DFT results

compound; space group; method; atomic volume [Å³ per atom]; experimental value
chalcopyrite copper gallium ditelluride; -; LAK; 29.1; -
dibarium titanate; P21/c, monoclinic; RPBE; 19.0; volume 17.61 Å³/atom (diffraction)
HgCdSBr; Cmmm, orthorhombic; r2SCAN-L; 28.1; -
Cs2MgGe3Se8; P212121; optB88-vdW; 31.2; volume 30.95 Å³/atom (293 K, diffraction)
perovskite barium zirconium trisulfide; Pnma, orthorhombic; r2SCAN0; 24.9; -
SrCd2Sb2; P-3m1, trigonal; r2SCAN+rVV10; 30.2; volume 30.04 Å³/atom (diffraction)
CaC2-type lanthanum carbide; -; BLYP; 18.0; volume 16.95 Å³/atom (diffraction)
CsCl-type NiGa; -; r²SCAN; 11.9; volume 12.09 Å³/atom (diffraction)
spinel Yb2CdS4; -; revPBE+D3; 23.9; volume 24.24 Å³/atom (diffraction)
KZn4(BO3)3; P2/c, monoclinic; optB88-vdW; 12.7; volume 12.70 Å³/atom (diffraction)
BaCuSeF; P4/nmm, tetragonal; vdW-DF-cx; 19.8; -
sodium metaborate; R-3c, rhombohedral; revPBE+D3; 10.9; volume 11.08 Å³/atom (diffraction)